Simulation summary

1. W6Si3C2N (space group P2, no. 3): DFT-PBEsol longitudinal wave speed cL in a polycrystal 5.501 km/s, aggregate shear-wave velocity VS 2.716 km/s, Debye temperature from elastic constants 387.9 K
2. NaHgPO4 (space group Cmcm, no. 63), S incorporated on the O sublattice (site 2 of 2), 1 in 16: GAM (remark: doubtful: it includes the strain energy of another functional's geometry) ΔE_sub 2.49 eV
3. CdHg2SSe2 (space group Cmc2_1, no. 36): DFT-HSE06 unit-cell edge length a 12.90 angstrom, lattice parameter b 7.444 angstrom, unit cell dimension c 7.024 angstrom, D_calc 6.930 g/cc, ⟨dNN⟩ 2.596 angstrom, separation of the closest pair of atoms 2.553 angstrom
4. Fe2Ir3Zn(110) (space group P4/mmm, no. 123), 7.6 Å film: DFT-PBEsol surface energy γ 2.84 J/m^2
5. Ti3Pt2Ga (space group P4/mmm), Hg substituting for Ga, 1 in 4: DFT (LDA) (remark: doubtful: it includes the strain energy of another functional's geometry) ΔE_sub 0.97 eV
6. Y2PdGa(110) (space group P4/mmm, no. 123), 12.4 Å film: DFT-PBEsol surface energy γ 1.20 J/m^2
7. Cd4ZnSeTe4 (space group I-4m2, no. 119): Stillinger-Weber (force field) bulk modulus B0 47 GPa
8. SnSi6Ge7 (space group Cm, no. 8), C incorporated on the Ge sublattice (site 7 of 7), 1 in 21: DFT-HSE06 calculated largest energy gap near the Fermi level 0.740 eV, calculated HOMO-LUMO energy gap ΔEHL 0.740 eV
9. FrTl2F7 (space group Cmmm), neutral F interstitial, 30-atom cell, from the pure elements: DFT-r2SCAN ΔEf 0.73 eV
10. Sr2MgAu4Si3 (space group P-4m2, no. 115), Ge incorporated on the Si sublattice (4-fold site), 1 in 12: DFT-r2SCAN ΔE_sub -0.16 eV
11. La2AlSi(010) (space group Pmc2_1, no. 26), 6.1 Å film: r2SCAN+rVV10+SOC E_vac − EF 3.28 eV
12. Nb (space group Fd-3m), (111) surface, 15.4 Å film: DFT-r2SCAN (remark: doubtful) N(E) within ~0.2 eV of EF 0.839 states/eV per atom
13. TiMnRuSn (space group F-43m), (110) surface, 8.7 Å film: DFT-r2SCAN (remark: doubtful) calculated band gap 0.00 eV
14. TiTaNbRh (space group P4mm): DFT-PBEsol lowest optical phonon frequency at Γ (imaginary shown as negative) 126.5 1/cm
15. BaCu2P4(010) (space group Fddd, no. 70), 5.0 Å film: DFT-HSE06 valence band maximum below the vacuum level 3.89 eV
16. BaSrRhO3(100) (space group C2/m, no. 12), 6.5 Å film: r2SCAN+D3(BJ) surface energy γ 0.79 J/m^2
17. cubic pyrochlore calcium pyroniobate, Na incorporated on the Ca sublattice, 1 in 8: HSEsol calculated largest energy gap near the Fermi level 2.256 eV, calculated HOMO-LUMO energy gap ΔEHL 1.047 eV, total spin moment per cell 1 μB, highest spin moment of any atom 0.462 μB [observed: undoped Ca2Nb2O7 (phase not stated): band gap 4.3 eV (powder)]
18. Pt9AgCu2 (space group P4/mmm), Pb substituting for Ag, 1 in 4: DFT-r2SCAN unit-cell edge length a 3.910 angstrom, unit cell dimension c 11.74 angstrom, mean distance between the dopant and its 12 nearest neighbours 2.846 angstrom, ΔV/V (per-atom volumes) 0.859 %
19. InSiTe3 (space group P-31m, no. 162): HSE06+D3 calculated lowest direct bandgap 1.325 eV
20. ZrTiGe (space group I4/mmm), (001) surface, 14.8 Å film: BEEF-vdW E_vac − EF 3.43 eV
21. Nb2CrFe3 (space group R-3m, no. 166): DFT-r2SCAN N(E) within ~0.4 eV of EF 1.265 states/eV per atom
22. AgSbSe (space group Pnma, no. 62): DFT-HSE06 (remark: doubtful: it includes the strain energy of another functional's geometry) heat of formation -0.18 eV atom⁻¹
23. Ag2BiSbSe4 (space group Imma), (110) surface, 14.3 Å film: HSE12s valence band maximum below the vacuum level 4.59 eV
24. Ti2GeO6 (space group P4_2/mnm, no. 136): DFT-PBEsol effective mass of electrons 1.12 m_e
25. Na9TaV2Te12 (space group P3m1, no. 156): DFT-HSE06 heat of formation -0.69 eV atom⁻¹
26. Mg2Zn3S4Se(100) (space group I-4m2, no. 119), 3.9 Å film: DFT-HSE06 calculated lowest direct bandgap 3.800 eV
27. Ti4AuZn (space group P4/mmm), (110) surface, 6.4 Å film: DFT-PBEsol E_vac − EF 4.22 eV
28. TaMo3C4 (space group Pm-3m, no. 221): DFT-PBEsol calculated band gap 0.00 eV
29. Nb3TiC2Sn2 (space group P3m1), neutral C vacancy (next to 6 Nb), 32-atom cell: r2SCAN+SOC N(E) within ~0.4 eV of EF 0.532 states/eV per atom
30. L12 YbPd3: DFT-r2SCAN (remark: doubtful) unit-cell edge length a 4.078 angstrom, ⟨dNN⟩ 2.883 angstrom, mean interatomic distance between palladium and its 12 nearest neighbouring atoms 2.883 angstrom [observed: a = 4.036 Å (diffraction)]
31. Zr2GaC(11-20) (space group R3m, no. 160), 6.6 Å film: DFT-HSE06 calculated band gap 0.00 eV
32. Hf6CN5(010) (space group Cmmm, no. 65), 6.8 Å film: DFT-r2SCAN (remark: doubtful) E_vac − EF 2.06 eV